Calculated properties

Calculations on Al3B4N7 in R3m (uniaxially strained by +0.5% along [11-20]) with DFT (r2SCAN) yield a c lattice constant of 48.23 Å, a D_calc of 3.347 g cm⁻³, an average nearest-neighbor distance of 1.617 Å, a min. B–1NN distance of 1.519 Å, a first-shell B bond distance (max.) of 1.716 Å and an average lateral strain of -0.112 %. Calculations on AlInPt in P4/nmm (uniaxially strained by +0.75% along [100]) with DFT (r2SCAN) yield a c lattice constant of 6.240 Å, a D_calc of 9.574 g cm⁻³, an average nearest-neighbor distance of 2.627 Å, a min. Al–1NN distance of 2.542 Å, a first-shell Al bond distance (max.) of 2.552 Å and an average lateral strain of -0.268 %. With DFT-PBEsol, we obtain for Cl6In2KLa in R3 (remark: doubtful) a c lattice constant of 19.30 Å. With DFT-PBEsol, we obtain for GeMn2V in P4/mmm (biaxially strained by -1.2% in the (100) plane) a c lattice constant of 2.910 Å, a D_calc of 8.491 g cm⁻³, an average nearest-neighbor distance of 2.440 Å, a min. Ge–1NN distance of 2.440 Å, a first-shell Ge bond distance (max.) of 2.475 Å and a relative change in the (100) interplanar spacing of 1.015 %. Experiment gives unstrained Ga2O3 (R-3c) a = 4.981, c = 13.433 Å (295 K, powder X-ray diffraction). Experiment gives unstrained Ga2O3 (α (corundum), R-3c) a density of 6.4762 g/cm³ (297 K, X-ray density). Calculations on α-Ga2O3 (biaxially strained by +1.2% in the (10-10) plane) with hybrid DFT (HSE06) yield a c lattice constant of 13.62 Å, a D_calc of 6.344 g cm⁻³, an average nearest-neighbor distance of 1.927 Å, a min. O–1NN distance of 1.926 Å, a first-shell O bond distance (max.) of 2.104 Å and a relative change in the (10-10) interplanar spacing of -0.934 %. Measurements on Se (P3121) find a = 4.36, c = 4.96 Å (γ) and a density of 4.79 g/cm³ (hexagonal (metallic)). Calculations on t-Se with r2SCAN+D3(BJ) yield a c lattice constant of 5.020 Å, a D_calc of 4.853 g cm⁻³, an average nearest-neighbor distance of 2.383 Å, a min. Se–1NN distance of 2.383 Å and a first-shell Se bond distance (max.) of 2.383 Å. Calculations on LaSn2BiO6 in R-3 (+1% uniaxial strain along [11-20]) with DFT (r2SCAN) yield a c lattice constant of 13.99 Å, a D_calc of 6.766 g cm⁻³, an average nearest-neighbor distance of 2.173 Å, a min. Sn–1NN distance of 2.224 Å, a first-shell Sn bond distance (max.) of 2.247 Å and an average lateral strain of -0.361 %. With DFT (r2SCAN), we obtain for B7N5P2 in R3m (biaxially strained by -1.5% in the (11-20) plane) a c lattice constant of 47.17 Å, a D_calc of 3.396 g cm⁻³, an average nearest-neighbor distance of 1.589 Å, a min. N–1NN distance of 1.536 Å, a first-shell N bond distance (max.) of 1.665 Å and a relative change in the (11-20) interplanar spacing of 0.541 %. Calculations on Co6P4Zr in P-6m2 (biaxially strained by +2.4% in the (10-10) plane) with DFT (r2SCAN) yield a c lattice constant of 3.531 Å, a D_calc of 7.404 g cm⁻³, an average nearest-neighbor distance of 2.233 Å, a min. P–1NN distance of 2.145 Å, a first-shell P bond distance (max.) of 2.377 Å and a relative change in the (10-10) interplanar spacing of -1.813 %. With DFT (r2SCAN), we obtain for CuP2Si in I-42d (uniaxially strained by -3.6% along [100]) a c lattice constant of 10.28 Å, a D_calc of 3.622 g cm⁻³, an average nearest-neighbor distance of 2.253 Å, a min. Si–1NN distance of 2.252 Å, a first-shell Si bond distance (max.) of 2.262 Å and an average lateral strain of 1.605 %. Calculations on Al4In2P5Sb in P3m1 (biaxially strained by +0.5% in the (10-10) plane) with hybrid DFT (HSE06) yield a c lattice constant of 19.97 Å, a D_calc of 3.594 g cm⁻³, an average nearest-neighbor distance of 2.426 Å, a min. P–1NN distance of 2.363 Å, a first-shell P bond distance (max.) of 2.549 Å and a relative change in the (10-10) interplanar spacing of -0.340 %. With DFT (r2SCAN), we obtain for BaIrF6 in R-3m (-1.5% uniaxial strain along [11-20]) a c lattice constant of 7.280 Å, a D_calc of 6.297 g cm⁻³, an average nearest-neighbor distance of 2.052 Å, a min. Ir–1NN distance of 1.945 Å, a first-shell Ir bond distance (max.) of 1.957 Å and an average lateral strain of 0.560 %. With DFT-PBEsol, we obtain for GaNi9Sc2 in P4/mmm (biaxially strained by +2.4% in the (001) plane) (remark: doubtful: the run may have ended in a false, metastable or unconverged electronic or spin state) a c lattice constant of 10.36 Å and a relative change in the (001) interplanar spacing of -3.302 %. Experiment gives unstrained SZr (P4/nmm) a = 3.55, c = 6.31 Å (diffraction). Calculations on SZr in P4/nmm (uniaxially strained by -2% along [100]) with DFT (r2SCAN) yield a c lattice constant of 5.584 Å, a D_calc of 5.701 g cm⁻³, an average nearest-neighbor distance of 2.618 Å, a min. Zr–1NN distance of 2.618 Å, a first-shell Zr bond distance (max.) of 2.885 Å and an average lateral strain of 0.886 %. Calculations on KLaO6SnZr in I-4 (biaxially strained by -1% in the (110) plane) with DFT (r2SCAN) yield a c lattice constant of 8.218 Å, a D_calc of 5.989 g cm⁻³, an average nearest-neighbor distance of 2.162 Å, a min. K–1NN distance of 2.720 Å, a first-shell K bond distance (max.) of 3.524 Å and a relative change in the (110) interplanar spacing of 0.718 %. Calculations on C21H12OSe2 in P2/c with r2SCAN+D3(BJ) (remark: doubtful: two programs disagree under rVV10) yield a c lattice constant of 7.450 Å.